First-principles data

compound; symmetry; case; theory; remark; result; expt.
TiPd4Ni3Ge4; P-42m; (001) surface, 19.2 Å film; DFT-PBEsol; -; calculated electronic band gap 0.00 eV; -
MgHgZnTe3(010); Cm, monoclinic; slab thickness = 6.7 Å; HSEsol; -; calculated minimum direct band gap 2.326 eV; -
Pd13Sn2; P-1, triclinic; neutral Pd-on-Sn antisite (Pd_Sn), 30-atom host supercell, Pd-rich regime; DFT-r2SCAN; -; E_form -0.02 eV; -
Nb6MoSn; Pm-3, cubic; As replacing Sn (As_Sn), 1 in every 4 substituted; DFT-HSE06; doubtful: it includes the strain energy of another functional's geometry; substitutional energy -0.80 eV; -
hexagonal Ti5Si3; -; Sn replacing Si (Sn_Si), 1 in every 12 substituted; DFT-PBEsol; -; density of electronic states g(E) within roughly 0.4 eV on either side of the Fermi level 0.722 states/eV per atom; -
La3Rh4Ga2(010); C2/m, monoclinic; slab thickness = 4.2 Å; DFT-PBEsol; -; density of electronic states g(E) within roughly 0.2 eV on either side of the Fermi level 0.762 states/eV per atom; -
HfGe2BiO8(100); I-4m2, tetragonal; slab thickness = 6.8 Å; DFT-HSE06; -; density of electronic states g(E) within roughly 0.2 eV on either side of the Fermi level 0.150 states/eV per atom; -
4H(b)-TaSe2; -; Au replacing Ta (Au_Ta) (site 1 of 2), doped with 25% gold; MS-PBEl; -; density of electronic states g(E) within roughly 0.4 eV on either side of the Fermi level 0.625 states/eV per atom; -
YTaO4; I41md; (100) surface, 10.4 Å film; rMS-RPBEl; -; calculated minimum direct band gap 3.207 eV; bulk YTaO4 (C2/c): band gap 5.0 eV (transmittance)
Co3Si(001); Cmcm, orthorhombic; slab thickness = 10.9 Å; BLYP; -; "density of electronic states g(E) within roughly 0.2 eV on either side of the Fermi level 0.932 states/eV per atom; largest local magnetic moment (spin contribution) 1.695 μ_B"; -
Sc2Sb(101); P4/nmm, tetragonal; slab thickness = 11.0 Å; DFT-r2SCAN; -; WF 2.77 eV; -
CdBr2; R-3m, rhombohedral; sheet, 4-layer; r2SCAN+D3(BJ); -; electron band mass 0.30 mₑ; -
Ba2As; Pnma, orthorhombic; Ge replacing As (Ge_As), 1 in every 8 substituted; r2SCAN+SOC; -; density of electronic states g(E) within roughly 0.4 eV on either side of the Fermi level 0.686 states/eV per atom; -
CaCu3Ge4O12; Im-3; -; DFT (LDA); -; total magnetic moment per atom 0.15 μB per atom; -
Ag4Cu(100); P4/nmm, tetragonal; slab thickness = 5.7 Å; HSE12; doubtful: it includes the strain energy of another functional's geometry; specific surface energy 0.95 J/m2; -
NiCu4; I4/mmm, tetragonal; -; DFT (LDA); -; density of electronic states g(E) within roughly 0.4 eV on either side of the Fermi level 0.626 states/eV per atom; -
HfTa2Al2(100); P4/mbm, tetragonal; slab thickness = 10.7 Å; DFT-HSE06; doubtful: it includes the strain energy of another functional's geometry; specific surface energy 2.76 J/m2; -
Y2NiPdAs2; Pmc2_1, orthorhombic; -; LAK; -; calculated electronic band gap 0.00 eV; -
ordered In0.2Al0.8N; Imm2, orthorhombic; neutral In-on-Al antisite (In_Al) (site 1 of 2), 50-site supercell, all Δμ = 0 relative to the elemental phases; DFT-PBEsol; -; E_form 3.35 eV; -
Nb4Rh5As5; C2, monoclinic; Pt replacing Rh (Pt_Rh) (7-fold site), 1 in every 10 substituted; DFT-HSE06; -; "calculated largest gap near E_F 1.450 eV; calculated occupied-unoccupied gap 0.000 eV"; -
NbAuSe2(11-20); P6_3/mmc, hexagonal; slab thickness = 8.5 Å; DFT-HSE06; -; calculated electronic band gap 0.00 eV; -
MgBeSe2; Cm; Po substituting for Se (next to 1 Be), 1 in 24; r2SCAN+D3(BJ)-ATM; doubtful: it includes the strain energy of another functional's geometry; substitutional energy 2.05 eV; -
Sr2AgAu5Ga8; I4mm; -; MACE-MPA-0 (machine-learned potential); -; ΔE_f -0.42 eV per atom; -
Li2NbF6(11-20); P-31m, trigonal; slab thickness = 9.9 Å; DFT (LDA); doubtful; WF 4.81 eV; -